PBEsol on HSE06 bands with spin–orbit coupling gives B4 N3 P1 [No. 8] a one-third of the trace of the electron mobility tensor at 300 K of 540.8 cm²/Vs, a μn (∥ strain plane, avg., 300 K) of 659.2 cm²/Vs, a mobility of electrons along the normal to the strained plane at T = 300 K of 303.9 cm²/Vs, an isotropically averaged hole mobility (T = 300 K) of 388.0 cm²/Vs, a mean in-plane hole mobility at 300 K (plane of strain) of 461.7 cm²/Vs and a 300 K hole mobility in the direction normal to the strained plane of 240.7 cm²/Vs.

DFT-r2SCAN gives ordered Ga0.75Al0.25P [No. 115] (biaxially strained by +0.75% in the (001) plane) a cell volume per atom of 20.5 Å³/atom.

HISS gives SnO [P63mc] a calculated minimum direct band gap of 1.507 eV. When SnO (P4/nmm) is measured, the smallest direct gap is 2.27 eV.

DFT-r2SCAN gives ordered In0.75Al0.25Bi [No. 215] (remark: without LO-TO splitting) an ω_max(Γ) of 259 cm^-1.

DFT-HSE06 predicts that As1 P1 Ta1 [No. 129] has a calculated E_gap of 0.00 eV.

DFT-r2SCAN gives Mg2Cd3S5 [R3m] (+1.5% biaxial strain in the (0001) plane, other dimensions held) an ε(0) of 8.1.

PBEsol+U predicts that ScSbNi2O6 [R3] (remark: not the ground state) has a maximum atom-resolved spin moment of 1.753 μ_B. Experimentally, it has an ordered moment of 1.72 μB (for Ni, 4 K, neutron powder diffraction).

r2SCAN+SOC predicts that Fr1 In1 Te2 [No. 194] has an E_form of -0.73 eV/atom.

DFT-PBEsol gives CaYAgTe3 [Cmcm] an E_form of -1.15 eV/atom.

rev-vdW-DF2 gives Pb4 S3 Se2 Sn1 [No. 44] (biaxially strained by -1% in the (100) plane) a cell volume per atom of 28.1 Å³/atom.

B3PW91 gives In3Al2As5 [I-4m2] (on the lattice of In3Al2P5) a calculated minimum direct band gap of 2.021 eV.

PET-OMat-S (machine-learned potential) gives Sr2N2H [C2/c] a cell volume per atom of 18.3 Å³/atom.

r2SCAN+rVV10 predicts that O2 Pt3 Se3 Te1 [No. 8] has an E_form of -0.39 eV/atom.

DFT-PBEsol predicts that VSn3O8 [Immm] has an arithmetic mean of the Voigt and Reuss shear moduli of 92.52 GPa, a Young's modulus E in the Hill approximation of 240.9 GPa, a highest phonon frequency at q = 0 for the cell used in the calculation of 751.9 cm^-1, a maximum atom-resolved spin moment of 0.835 μ_B, a Poisson's ratio νH in the Hill approximation of 0.302 and a vL (polycrystal) of 7.135 km s⁻¹.

DFT-r2SCAN predicts that Ge5Si2C [P3m1] has an E_form of 0.28 eV/atom.

MACE-MPA-0 (machine-learned potential) predicts that Au1 O2 Sr1 [No. 12] has an E_form of -1.64 eV/atom.